DFT results

When the (110) facet of FeTi<sub>2</sub>Hf in P4/mmm, tetragonal (8.4-Å-thick slab) is calculated with DFT-PBE (remark: doubtful), the DOS near E<sub>F</sub> (about ±0.2 eV) is 1.011 states/eV per atom.
We ran SevenNet-0 (machine-learned potential) on a neutral phosphorus vacancy (next to 4 Ga) in Ga<sub>2</sub>InP<sub>3</sub> in P3m1, trigonal (24-site supercell, all Δμ = 0 relative to the elemental phases) and found that its formation energy E<sub>f</sub> is 2.44 eV.
We ran DFT-PBE on a neutral aluminum vacancy (6-fold site) in theta-Al<sub>2</sub>O<sub>3</sub> in C2/m, monoclinic (30-site supercell) and found that its mean outward displacement of first-shell atoms from the defect site is 0.216 Å and its largest displacement magnitude among host-lattice atoms is 0.367 Å.
We ran PW91 on a neutral hydrogen interstitial defect in Nb<sub>2</sub>CN in P3m1, trigonal (36-site supercell) and found that its DOS near E<sub>F</sub> (about ±0.4 eV) is 0.570 states/eV per atom.
We ran PET-OMat-S (machine-learned potential) on Hf<sub>3</sub>As<sub>2</sub>S<sub>3</sub> in P-62m, hexagonal and found that its lowest zone-center optical phonon frequency (negative if imaginary) is 78.32 cm^-1.
We ran DFT-PBEsol on the (100) surface of TiSi in Cmmm (7.2 Å film) and found that its E<sub>vac</sub> − E<sub>F</sub> is 3.95 eV.
When the (11-20) facet of PdBeF<sub>6</sub> in R-3, rhombohedral (9.6-Å-thick slab) is calculated with DFT (LDA), the electron affinity (EA) is 9.38 eV.
We ran DFT-PBEsol on a neutral titanium vacancy in TiN (N-rich limit, 32-atom supercell) and found that its formation energy E<sub>f</sub> is 0.02 eV.
We ran PBE+D3(BJ) on ordered Bi<sub>2</sub>Se<sub>1.5</sub>Te<sub>1.5</sub> in P2/m, monoclinic and found that its lattice constant a is 7.380 Å, its unit-cell parameter b is 4.261 Å, its c-axis length is 10.07 Å, its density is 7.850 g cm⁻³, its mean distance to the closest neighbouring atom is 2.967 Å and its ∠(a, c) of the conventional cell is 103.6 degrees.
We ran WC on BaH<sub>2</sub>GeO<sub>4</sub> in I-42d, tetragonal (remark: doubtful) and found that its direction-averaged hole mass m<sub>h</sub> (harmonic mean) is 3.958 m0.
When ordered Sc<sub>0.75</sub>In<sub>0.25</sub>N in Pm-3m, cubic is calculated with DFT-PBEsol, the bulk modulus is 204 GPa.
We ran HSE06@PBE on a sheet of MgPbO2 in P4mm (2 layers) and found that its electron affinity (EA) is 2.24 eV.
When the (111) facet of cubic CeO<sub>2</sub> (6.2-Å-thick slab) is calculated with PBE+D3 (remark: doubtful: it includes the strain energy of another functional's geometry), the surface energy γ is 0.90 J/m². As measured, CeO2 (Fm-3m) has a mean surface energy of 0.86 J/m² (surface enthalpy, hydrated surface, averaged over facets, calorimetry on nanoparticles).
When ZrTiSi2 in Pmc21 is calculated with DFT-PBE (remark: doubtful: it includes the strain energy of another functional's geometry), the E<sub>form</sub> is -0.81 eV per atom.
We ran DFT-PBE on the (001) surface of Ba2HfO4 in I4/mmm (13.5 Å film) and found that its mean distance to the closest neighbouring atom is 2.291 Å, its separation of the film's two opposite outermost atomic planes is 10.99 Å and its minimum nearest-neighbour distance is 2.068 Å.
When a neutral germanium-on-silicon antisite (site 1 of 2) in MgCaGe<sub>2</sub>Si<sub>2</sub> in R3m, rhombohedral (24-site supercell, all Δμ = 0 relative to the elemental phases) is calculated with DFT-r2SCAN, the formation energy E<sub>f</sub> is -0.15 eV.
When the (11-20) facet of ordered Cd<sub>0.5</sub>Zn<sub>0.5</sub>Se in P3m1, trigonal (6.2-Å-thick slab) is calculated with DFT-PBEsol, the surface energy γ is 0.32 J/m².
We ran DFT-r2SCAN on substitutional tin on the indium site in ordered In<sub>0.5</sub>Ga<sub>0.5</sub>AlO<sub>3</sub> in R3, rhombohedral (1/4 substitution) and found that its total spin magnetic moment of the cell is 0.926 Bohr magnetons and its largest atomic spin magnetic moment is 0.306 Bohr magnetons.
We ran AM05 on the (010) facet of ordered PtGe<sub>0.5</sub>Si<sub>0.5</sub> in Pmn2<sub>1</sub>, orthorhombic (11.6-Å-thick slab) and found that its E<sub>vac</sub> − E<sub>F</sub> is 4.75 eV.
We ran DFT-r2SCAN on the (10-11) surface of LaAu2 in P6/mmm (5.4 Å film) and found that its theoretical E<sub>gap</sub> is 0.00 eV.
When Sn3C2Ge in P3m1 is calculated with PBE+D3(BJ), the DOS near E<sub>F</sub> (about ±0.4 eV) is 0.232 states/eV per atom.
We ran LAK on substitutional gallium on the zinc site (site 2 of 2) in 4H-ZnS (25% Ga doping) and found that its theoretical largest gap near E<sub>F</sub> is 1.660 eV and its theoretical HOMO-LUMO gap is 0.000 eV. Experiment gives undoped ZnS (4H, P63mc) a band gap of 3.85 eV.
When a neutral germanium vacancy (site 2 of 7) in Ge<sub>7</sub>Si<sub>5</sub> in P3m1, trigonal (Ge-rich limit, 48-atom supercell) is calculated with DFT-r2SCAN (remark: doubtful), the formation energy E<sub>f</sub> is 3.35 eV.
We ran DFT (LDA) on substitutional copper on the nickel site in NiMnF<sub>4</sub> in Cmmm, orthorhombic (1/4 substitution) (remark: doubtful: it includes the strain energy of another functional's geometry) and found that its substitution energy E<sub>sub</sub> is 0.10 eV.
When the (10-10) surface of CsTlI2 in P-3m1 (18.0 Å film) is calculated with DFT-PBEsol, the E<sub>vac</sub> − E<sub>VBM</sub> is 5.57 eV.
When substitutional boron on the carbon site in NbHfCN in R3m, rhombohedral (+1.5% (0001) epitaxial strain, dopant fraction 1/7) is calculated with DFT-PBE, the DOS near E<sub>F</sub> (about ±0.4 eV) is 0.325 states/eV per atom.
We ran BLYP on the (010) facet of ordered NiGe<sub>0.5</sub>Si<sub>0.5</sub> in Pmc2<sub>1</sub>, orthorhombic (16.9-Å-thick slab) and found that its E<sub>vac</sub> − E<sub>F</sub> is 4.08 eV.
When AgInCl4 in C2/m, monoclinic is calculated with PET-OMat-S+D3(BJ) (machine-learned potential), the mean atomic volume is 25.1 Å^3/atom.
We ran DFT-PBE on the (010) facet of ordered Sn<sub>0.4</sub>Ge<sub>0.6</sub>Se<sub>0.2</sub>Te<sub>0.8</sub> in Cm, monoclinic (4.2-Å-thick slab) (remark: doubtful: the k-mesh, or the interpolation on it, may be too coarse) and found that its E<sub>vac</sub> − E<sub>VBM</sub> is 4.44 eV.
When Sb substituting for Mg in MgZnO2 in R-3m (under -1.6% of biaxial strain in the (0001) plane ({111} on the underlying cubic axes), 1 in 7) is calculated with RPBE (remark: doubtful: it includes the strain energy of another functional's geometry), the substitution energy E<sub>sub</sub> is 7.65 eV.
We ran PET-MAD-S 1.6+D3(BJ) (machine-learned potential) on Bi<sub>2</sub>Te<sub>3</sub> in R-3m, rhombohedral and found that its bulk modulus is 28 GPa. As measured, it has a bulk modulus of 28.1 GPa (powder, equation-of-state fit below 3.2 GPa).
We ran DFT (LDA) on a nanosheet of alpha-PbO in P4/nmm, tetragonal (2 ML) and found that its E<sub>vac</sub> − E<sub>VBM</sub> is 4.66 eV.